Computed values

scandium gallium oxide ScGaO₃ (space group P6₃/mmc), uniaxially strained by +2% along [0001] by PBEsol -> mean atomic volume 11.1 Å^3/atom
lithium barium gallium fluoride LiBaGaF₆ (space group P3̄1c), uniaxially strained by +1% along [0001] by SevenNet-0+D3(BJ) (machine-learned potential) -> mean atomic volume 15.0 Å^3/atom
CdBi2Se4, sheet, on the lattice of PbBi2Se4 by PBEsol -> electron affinity (EA) 5.20 eV
InAlPAs (space group R3m), biaxially strained by -1.5% in the (0001) plane, cell otherwise fixed by PBE0@PBE -> computed bandgap 2.13 eV
Mo2SSe3 (space group P3m1), -1% biaxial strain in the (0001) plane by LDA -> hole effective mass m_h* harmonically averaged over directions 1.023 mₑ, strain energy 2.939 meV per atom, mean biaxial stress (tension positive) -2.590 GPa
CsRbGe₂Cl₆ (space group Pm) by PBEsol (remark: without LO-TO splitting) -> highest-frequency Γ mode without LO–TO splitting 314 cm⁻¹
potassium lanthanum zirconium oxide KLaZr₂O₆ (space group P4/mmm) by PBE -> Voigt–Reuss–Hill shear modulus 82.76 GPa, VRH Young's modulus 210.8 GPa, elastic stiffness constant C11 285.2 GPa, elastic stiffness constant C12 68.00 GPa, elastic stiffness constant C13 93.81 GPa
W4SSe7 (space group Cm) by PBE+D3(BJ) -> mean atomic volume 19.6 Å^3/atom
B1 indium mononitride by PBEsol -> lattice parameter a 4.641 Å, density 8.561 g/cm³, average nearest-neighbor distance 2.320 Å, shortest center-to-vertex distance in the N coordination polyhedron 2.320 Å, distance from N to its farthest first-shell neighbor 2.320 Å [measured: InN (P63mc): density = 6.8 g/cm³ (298 K)]
Ni (nickel), spins antiparallel between neighbouring (111) planes by WC (remark: doubtful) -> N(E) within ~0.4 eV of E_F 2.053 states/eV per atom
PTaO₄ (space group Cmcm) by r2SCAN+D3(BJ)-ATM -> lowest q = 0 optical phonon frequency ν_opt (minus sign if imaginary) -206.2 cm⁻¹
ordered GeS₀.₅Se₀.₅ (space group R3̄m), external pressure of 0.5 GPa by HSE06 -> computed bandgap 0.00 eV [measured: GeS0.5Se0.5 (alloy, Pnma) at ambient pressure: band gap = 1.28 eV (optical absorption)]
nickel gold aluminum antimonide Ni₂AuAlSb₂ (space group R3m), biaxially strained by -3.6% in the (0001) plane, cell otherwise fixed by PBEsol -> N(E) within ~0.2 eV of E_F 0.356 states/eV per atom, strain energy 40.96 meV per atom, mean biaxial stress (tension positive) -11.43 GPa
titanium chromium aluminum nitride Ti₂Cr₂AlN₃ (space group P6₃mc), biaxially strained by -4.5% in the (0001) plane, cell otherwise fixed by optB88-vdW (remark: doubtful: a reported test of magnetic order or of stability may not show what is said of it) -> net magnetic moment μ 0.33 μ_B/atom
ordered Mg₀.₇₅Cd₀.₂₅O (space group Cm), external pressure of 4 GPa by SevenNet-l3i5 (machine-learned potential) -> mean atomic volume 12.3 Å^3/atom
PrNi₂B₂C (space group I4/mmm) by r2SCAN -> computed bandgap 0.00 eV [measured: band gap = 0 eV (metallic, no gap)]
Ni₂GeBi (space group Amm2) by PBE -> lattice parameter a 3.167 Å, lattice constant b 3.547 Å, unit-cell parameter c 12.28 Å
GeSSe, 2D form by PBE (remark: doubtful) -> electron affinity (EA) 5.81 eV
GeIn₂Te₄ (space group R3̄m) by PET-MAD-S 1.6 (machine-learned potential) -> formation enthalpy -0.10 eV atom⁻¹
Ga₆N₅P (space group P6̄m2) by r2SCAN+D3(BJ) -> computed direct band gap 0.533 eV
sodium lithium bismuth sulfide NaLi₂Bi₃S₆ (space group C2/m) by HSE06 -> computed bandgap 2.07 eV
titanium carbide Ti₈C₅ (space group R3̄m) by PET-MAD-S 1.6 (machine-learned potential) -> formation enthalpy -0.90 eV atom⁻¹
W₃MoSe₂Te₆ (space group Pm), -4.5% isotropic strain within the (001) plane by SCAN -> N(E) within ~0.4 eV of E_F 0.258 states/eV per atom
Bi-2212 (Bi₂Sr₂CaCu₂O₈) (space group I4/mmm), external pressure of 1.5 GPa by PBE+D3(BJ) -> mean atomic volume 14.1 Å^3/atom